We ran DSH on WZ indium(III) phosphide ((11-20) biaxial strain, ε = -0.8%) and found that its computed minimum vertical band gap is 1.478 eV. As measured, InP (P63mc) has a band gap of 1.42 eV (nanostructure, 300 K, photoluminescence).
When Y2Ga2AlN5 (R-3m) is calculated with DFT-PBEsol, the computed minimum vertical band gap is 1.451 eV.
When tetragonal ordered CsNaSe0.5Te0.5 (P4mm, #99) is calculated with hybrid DFT (HSE06), the computed minimum vertical band gap is 2.899 eV.
We ran DFT-PBEsol on tetragonal silicon dioxide (I-42d, #122) (+2% [110] uniaxial strain) and found that its computed minimum vertical band gap is 5.752 eV. In the lab, unstrained SiO2 (P42/mnm) shows an optical gap of 8.75 eV (single crystal, 290 K, optical absorption threshold).
When trigonal BiCdI6Rb (P312, #149) (at 4.5 GPa) is calculated with hybrid DFT (HSE06), the computed minimum vertical band gap is 3.309 eV.
When tetragonal As5BGa4 (I-4m2, #119) (+2% [100] uniaxial strain) is calculated with r2SCAN+D4, the computed minimum vertical band gap is 0.648 eV.
We ran TASK on orthorhombic ordered BaMgSi0.5Ge0.5 (Pmc2_1, #26) and found that its computed minimum vertical band gap is 0.676 eV.
We ran SCAN on monoclinic Ca4CdSrTe6 (C2/m, #12) and found that its computed minimum vertical band gap is 1.807 eV.
When monoclinic LiS2Y (P2/m, #10) is calculated with hybrid DFT (HSE06), the computed minimum vertical band gap is 3.341 eV.
We ran hybrid DFT (HSE06) on 3R-cuprous aluminate ((10-10) biaxial strain, ε = +2%) and found that its computed minimum vertical band gap is 3.988 eV.
We ran DD-RSH-CAM+SOC on monoclinic Br4F4Pb3Sn (Cm, #8) (+0.8% [010] uniaxial strain) and found that its computed minimum vertical band gap is 3.457 eV.
We ran hybrid DFT (HSE06) on monoclinic H4La4S2SeTe (C2/m, #12) ((010) biaxial strain, ε = -1.5%) and found that its computed minimum vertical band gap is 2.802 eV.
We ran HISS on rhombohedral Cl6HfHg (R-3, #148) (+4.5% [0001] uniaxial strain) and found that its computed minimum vertical band gap is 3.908 eV.
When hexagonal ordered Mg0.5Zn0.5O (P6_3mc, #186) (at 3 GPa) is calculated with TASK, the computed minimum vertical band gap is 3.317 eV. When Mg0.5Zn0.5O (alloy, P63mc) is measured, the band gap is 4.5 eV (film).
We ran hybrid DFT (HSE06) on tetragonal AlAs2Ga2P (I-4m2, #119) ((001) biaxial strain, ε = +1.6%) and found that its computed minimum vertical band gap is 1.977 eV.
When LuAlNb2O8 (Cm) is calculated with TPSSh, the computed minimum vertical band gap is 4.594 eV.